Computed values

[HSE06] InAl3Sb2P2 in P3m1, +1.5% strain along the [1-100] axis, no transverse cell relaxation: theoretical Eg (direct) = 0.707 eV, E_strained − E_unstrained = 2.078 meV per atom, uniaxial stress (+ tensile, − compressive) = 1.691 GPa
[r²SCAN+D3(BJ)] CdSnGeZnO4 in Pm, +4.5% shear strain between [010] and [001]: theoretical Eg (direct) = 1.234 eV
[HSE06] AuIrS2 in R-3m, same cell size and shape as AgIrS2: theoretical Eg (direct) = 2.365 eV
[HSE06] K2BeGeCl6 in R3: theoretical Eg (direct) = 5.415 eV
[HISS] AgCuGa2Te3S in Cm, +3% biaxial (001) strain at constant perpendicular cell length: theoretical Eg (direct) = 0.762 eV, E_strained − E_unstrained = 17.74 meV per atom, average in-plane normal stress (+ tensile, − compressive) = 3.438 GPa
[DSH] CsLiSeO4 in F-43m: theoretical Eg (direct) = 9.188 eV
[r2SCAN] Ga2Al3P2As3 in R3m, same cell size and shape as In2Al3P2As3: theoretical Eg (direct) = 1.234 eV
[HSE12] Ca3NF3 in Pm-3m: theoretical Eg (direct) = 3.708 eV
[optB88-vdW] Sr2CdSb2 in Cmc2_1: theoretical Eg (direct) = 0.668 eV
[evGW0@r²SCAN] roquesite (copper indium disulfide), +3% (001) biaxial strain: theoretical Eg (direct) = 0.422 eV; vs measured: unstrained CuInS2 (chalcopyrite, I-42d): band gap 1.53 eV
[B3PW91] Cu2GaBTe4 in I-4, under uniaxial strain of +0.5% in the [100] direction: theoretical Eg (direct) = 2.091 eV
[DD-RSH-CAM] LuCoH6 in R-3m, +1.5% (0001) biaxial strain: theoretical Eg (direct) = 3.635 eV
[HSE12s] ZrSSe in P3m1, +2% (0001) biaxial strain: theoretical Eg (direct) = 2.019 eV
[B3PW91] CuAgGa2Br8 in C2, P = 3 GPa: theoretical Eg (direct) = 3.726 eV
[r2SCAN] Na2SrPbCl6 in R3: theoretical Eg (direct) = 4.789 eV
[DD-RSH-CAM] Na4OBr2 in I4/mmm: theoretical Eg (direct) = 5.246 eV
[PBEsol] AgBS2 in I-42d: theoretical Eg (direct) = 1.976 eV
[r²SCANh] Sb2Se2Te in R3m, under uniaxial strain of -2% in the [0001] direction: theoretical Eg (direct) = 0.632 eV
[r2SCAN] SnSSe in P-3m1: theoretical Eg (direct) = 1.585 eV
[HSE06] MgCd3S3Se in P3m1, +1.2% biaxial strain in the (0001) plane: theoretical Eg (direct) = 2.080 eV
[HSE06+D3] Hf2ZrS3Se3 in P3m1, P = 2 GPa: theoretical Eg (direct) = 1.675 eV
[r2SCAN] Ag2CaPbBr6 in R3: theoretical Eg (direct) = 2.974 eV
[LC-ωPBE] KLaSn2O6 in Imm2: theoretical Eg (direct) = 9.294 eV
[DD-RSH-CAM] SrLa2ZrO6 in R3: theoretical Eg (direct) = 7.335 eV
[PBEsol] SrLu2S2H4 in I4/mmm, under uniaxial strain of -0.5% in the [100] direction (remark: doubtful: the gap is so narrow that the bands may be crossed or inverted): theoretical Eg (direct) = 1.616 eV
[HSE06] 3R-MoTe2 in R3m: theoretical Eg (direct) = 1.489 eV; vs measured: MoTe2 (P63/mmc): smallest direct gap 1.06 eV (roughly, as the A exciton's energy, at an unstated temperature, by spectroscopic ellipsometry, on exfoliated multilayer flakes)
[HSEsol] ordered Sc0.5Ga0.5N in Pmn2_1: theoretical Eg (direct) = 3.720 eV
[r2SCAN] KNaAg2C4N4 in P2/m, P = 4 GPa: theoretical Eg (direct) = 2.897 eV
[LAK] MgZn4Se2Te3 in I-4m2: theoretical Eg (direct) = 1.939 eV
[HSE06] Ag2GaBSSe3 in P1, +2% biaxial (001) strain at constant perpendicular cell length: theoretical Eg (direct) = 2.007 eV
[DD-r²SCANH] GaAl2N3 in P-3m1: theoretical Eg (direct) = 6.125 eV; vs measured: GaAl2N3 (alloy, P63mc): band gap 4.87 eV (film, optical transmittance and reflectance)
[optB88-vdW] CdZn3S3Te in P3m1, under uniaxial strain of -1.5% in the [1-100] direction (remark: doubtful: the gap is so narrow that the bands may be crossed or inverted): theoretical Eg (direct) = 0.042 eV